{"compound": "Sc3Se", "space_group": "Cmcm", "method": "r²SCAN+rVV10", "calculated energy gap [eV]": 0.00}
{"compound": "ThTaN3", "space_group": "Pm-3m", "method": "HSE06 hybrid DFT", "calculated energy gap [eV]": 0.88}
{"compound": "Cu8SnGe7O8N8", "space_group": "Cm", "method": "r²SCANh", "calculated energy gap [eV]": 1.82}
{"compound": "NbFeAl", "space_group": "Cmcm", "method": "BEEF-vdW", "calculated energy gap [eV]": 0.00}
{"compound": "Ca5BC4Cl3", "space_group": "Cmcm", "method": "HSE06 hybrid DFT", "calculated energy gap [eV]": 1.37}
{"compound": "BaBiSe3", "space_group": "P2_12_12_1", "method": "HSE06 hybrid DFT", "calculated energy gap [eV]": 1.20, "measured": "band gap = 0.9 eV (orthorhombic BaBiSe3 type, powder, 300 K, diffuse reflectance)"}
{"compound": "CaIn2O4", "space_group": "Fd-3m", "method": "HSEsol", "calculated energy gap [eV]": 3.60, "measured": "CaIn2O4 (Pnma): band gap = 3.2 eV (powder, approximate, RuO2-loaded photocatalyst)"}
{"compound": "Ho3ONSe2", "space_group": "C2/m", "method": "DD-RSH-CAM", "remark": "4f levels left out", "calculated energy gap [eV]": 3.34}
{"compound": "NbRhSn", "space_group": "F-43m", "method": "DD-RSH-CAM with spin-orbit coupling", "calculated energy gap [eV]": 1.04}
{"compound": "Ca7MgZr8(BO3)16", "space_group": "R-3", "method": "PBE0", "calculated energy gap [eV]": 7.07}
{"compound": "LaY35Mo6O72", "space_group": "P1", "method": "HSE06 hybrid DFT", "calculated energy gap [eV]": 3.59}
{"compound": "MgHg3S4", "space_group": "P-43m", "method": "HSE06 hybrid DFT", "calculated energy gap [eV]": 1.37}
{"compound": "Si3As4", "space_group": "P-43m", "method": "DD-r²SCANH with spin-orbit coupling", "calculated energy gap [eV]": 0.93}
{"compound": "CaBi4O8", "space_group": "P-1", "method": "DD-r²SCANH with spin-orbit coupling", "calculated energy gap [eV]": 2.14}
{"compound": "Ruddlesden-Popper Ba2ZrO4", "method": "HSE06 hybrid DFT", "calculated energy gap [eV]": 4.61}
{"compound": "Sr14Nb6O29", "space_group": "P1", "method": "HSE06 hybrid DFT", "calculated energy gap [eV]": 5.21}
{"compound": "Rb2Pb2O3", "space_group": "I2_13", "method": "HSE06 hybrid DFT", "calculated energy gap [eV]": 2.55}
{"compound": "AgCdInS3", "space_group": "Cm", "method": "HSE06 hybrid DFT", "calculated energy gap [eV]": 1.25}
{"compound": "ScAsO3", "space_group": "R3m", "method": "r²SCAN+rVV10", "calculated energy gap [eV]": 4.56}
{"compound": "Y18Cu6TiSi5S42", "space_group": "R3", "method": "HSEsol", "calculated energy gap [eV]": 2.51}
{"compound": "Ca3N2", "space_group": "Ia-3", "method": "HSE06 hybrid DFT", "calculated energy gap [eV]": 2.06, "measured": "band gap = 1.55 eV (α, anti-bixbyite)"}
{"compound": "SrIn2Te2Se2", "space_group": "F222", "method": "G0W0 with spin-orbit coupling", "calculated energy gap [eV]": 2.37}
{"compound": "Ba2ThHf6O16", "space_group": "R-3", "method": "HSE06 hybrid DFT", "calculated energy gap [eV]": 5.81}
{"compound": "Pb15Zr16ReO48", "space_group": "Cm", "method": "HSE06 hybrid DFT", "calculated energy gap [eV]": 1.84}